Computed values

crystal  theory  atomic volume [A^3/atom]  experimental value
zinc-blende GaN  GFN1-xTB (tight binding)  12.9  GaN (P63mc): volume = 11.52 Å³/atom (diffraction)